DFT results

Compound, Space group, System, Method, Remark, Result, measured
CaSnPbCl6, P312, -2.4% biaxial strain in the (0001) plane, PBE, -, mean electron mass 0.61 electron masses, -
NiSi (nickel monosilicide), Pmmn, -2.4% biaxial strain in the (100) plane, PBEsol, without LO-TO splitting, top optical phonon 450 cm⁻¹, "NiSi (Pnma): highest zone-centre phonon 398 cm⁻¹ (film, Raman scattering at room temperature)"
SrMn4CrO7, Cmc21, -, r2SCAN, -, net moment 0.17 μB per atom, -
SnSe, Fm-3m, on the lattice of GeSe, CHGNet 0.3.0 (machine-learned potential), -, elastic constant C11 263.5 GPa; elastic constant C12 129.4 GPa; elastic constant C44 -7.84 GPa, -